Calculated properties

Compound & Symmetry & System & Method & Remark & Result & measured \\
\hline
Ca2Ti3O8 & Cmm2 & - & r²SCAN & - & V/N 13.1 Å³/atom & - \\
TiFeS & F-43m, cubic & - & HSE & - & calculated E$_{g}$ 2.22 eV & - \\
KZnSO$_{4}$Cl & P4/n, tetragonal & - & GGA-PBEsol & - & theoretical density 2.91 g/cm3 & - \\
Tl$_{4}$LiF$_{5}$ & I4/m, tetragonal & - & DD-r2SCANH with spin-orbit coupling & - & calculated E$_{g}$ 4.05 eV & - \\
IrPtBa$_{2}$N$_{2}$ & P4$_{2}$/mnm, tetragonal & - & r²SCAN & the magnetic order is undecided & maximum atomic magnetic moment μ$_{max}$ 0.09 μ_B; saturation magnetization 0.02 T; absolute spin polarisation at the Fermi level 5 %; energy gain of the FM state over the most stable alternative spin configuration 2 meV per magnetic atom & - \\
Pd$_{3}$KAs$_{4}$ & P6/mmm, hexagonal & - & GGA-PBE & - & V/N 26.9 Å³/atom & - \\
AuK$_{5}$As$_{2}$ & P6$_{3}$/mmc, hexagonal & - & r2SCAN+rVV10 & - & calculated Kane parameter E$_{p}$ for the transition across the lowest direct bandgap 0.00 eV & - \\
NiCrO$_{4}$ (nickel chromate) & Cmcm, orthorhombic & - & HSE & - & calculated E$_{g}$ 2.95 eV & - \\
Ta$_{3}$HfC$_{4}$ & Pm-3m, cubic & - & r²SCAN & - & V/N 11.4 Å³/atom & - \\
HfKSe$_{2}$ & P6$_{3}$/mmc, hexagonal & - & r²SCAN & - & heat of formation -1.47 eV atom⁻¹ & - \\
VO$_{2}$F (vanadium dioxyfluoride) & Cc, monoclinic & - & r²SCAN & without LO-TO splitting & ω$_{max}$(Γ) 1047 1/cm & - \\
LiAlI4 & I-4 & - & LDA & - & calculated E$_{g}$^dir 3.39 eV & - \\
Pb$_{2}$BaF$_{6}$ & Immm, orthorhombic & - & HSE & - & heat of formation -2.94 eV atom⁻¹ & - \\
InPS4 & I-4 & - & rev-vdW-DF2 & - & calculated E$_{g}$ 2.17 eV & band gap 3.44 eV \\
rock-salt scandium monosulfide & - & compare: structure & PBE against the same structure & - & PBE energy relative to the lower-energy structure reported in the trial 19 meV per atom & - \\
NbTaCsTe$_{4}$ & Pmm2, orthorhombic & - & r²SCAN & - & width of the spectral range with hyperbolic behavior 0.20 eV; chroma √(a*² + b*²) 1; color coordinate L* 62; CIELAB a* 0.00; b* value -1; plasma energy (minimum over polarisation directions) 0.99 eV & - \\
Y2Ga2I & P63/mmc & - & r2SCAN+rVV10 & - & theoretical density 6.06 g/cm3; formation energy ΔE$_{cp}$ relative to the most competing phases 96 meV per atom; cohesion energy 4.19 eV atom⁻¹; density of states at the Fermi level 0.37 per eV per atom & - \\
Re$_{2}$LuNaN$_{6}$ & Pc, monoclinic & - & a learned potential, on a structure that the potential relaxed and DFT didn't & - & volume of the MLFF-optimized structure without DFT optimization 11.42 Å³/atom; E$_{f}$ (MLIP energy and geometry, not DFT-relaxed) -0.224 eV atom⁻¹; MLIP energy above competing phases (MLIP-relaxed structure, no DFT relaxation) 316 meV per atom & - \\
SrCdGeO4 & I-4 & - & HSE & - & V/N 15.6 Å³/atom & - \\
orthorhombic NbNd₃O₇ & C222₁ & temperature: 300 & r²SCAN & - & maximum directional lattice thermal conductivity at 300 K from the Boltzmann transport equation with r2SCAN 3.94 W/(m·K); average lattice thermal conductivity κ$_{L}$ at 300 K without isotope scattering (Boltzmann transport equation, r2SCAN) 2.78 W/(m·K); proportion of heat-carrying phonon scattering due to four-phonon interactions in an r2SCAN BTE calculation at 300 K 14 %; MFP below which phonons contribute 50% of κ$_{lat}$ at 300 K (r²SCAN, BTE) 21.7 nm & - \\
PbFCl-type barium hydride bromide & - & - & r2SCAN+rVV10 & - & largest principal effective mass of holes 2.59 mₑ; energy separation to the next band at the valence band maximum 0.94 eV; smallest splitting between the lowest and next conduction bands near the conduction band minimum 1.06 eV; minimum splitting between the top two valence bands near the VBM 0.70 eV; mean effective mass m* of the heavier charge carrier 1.12 mₑ; electron–hole mass asymmetry (larger mean mass divided by smaller) 2.17 & - \\
CdZn(SeCN)$_{4}$ (zinc cadmium selenocyanate) & I-4, tetragonal & - & r²SCAN & - & heat of formation 0.11 eV atom⁻¹ & - \\
SiO2 & Pmn21 & - & r2SCAN+rVV10 & - & net magnetic moment μ 0.00 μ_B/atom & - \\
AlBeRu$_{2}$ & Fm-3m, cubic & - & GGA-PBE & - & calculated E$_{g}$ 0.00 eV & - \\
Ni2BeH2 & I4/mmm & - & r²SCAN & - & net magnetic moment μ 0.00 μ_B/atom & - \\
La$_{2}$W$_{3}$O$_{12}$ (lanthanum(III) tungstate) & C2/c, monoclinic & - & r²SCAN & without LO-TO splitting & ω$_{max}$(Γ) 960 1/cm & highest zone-centre phonon 950 cm⁻¹ (alpha, modulated scheelite-type, powder, 300 K, Raman scattering) \\
AgNa$_{2}$As & Cmcm, orthorhombic & - & r²SCAN & - & static dielectric constant ε$_{0}$ 16.4 & - \\
Tm$_{3}$Li$_{2}$PS$_{4}$ & P3m1, trigonal & - & r²SCAN & - & theoretical density 5.40 g/cm3; formation energy ΔE$_{cp}$ relative to the most competing phases 23 meV per atom & - \\
HgBaTe$_{2}$ & I4$_{1}$/amd, tetragonal & - & r2SCAN+rVV10 & - & net magnetic moment μ 0.00 μ_B/atom & - \\
Sn$_{3}$InIrRu & R3m, rhombohedral & - & r²SCAN & - & V/N 21.3 Å³/atom & - \\
CoSeI & Pmmn & - & r2SCAN+rVV10 & the magnetic order is undecided & net magnetic moment μ 0.03 μ_B/atom & - \\
PdLaP & P6$_{3}$/mmc, hexagonal & - & r2SCAN+rVV10 & - & theoretical density 7.32 g/cm3; formation energy ΔE$_{cp}$ relative to the most competing phases -85 meV per atom; cohesion energy 5.52 eV atom⁻¹; density of states at the Fermi level 0.16 per eV per atom & - \\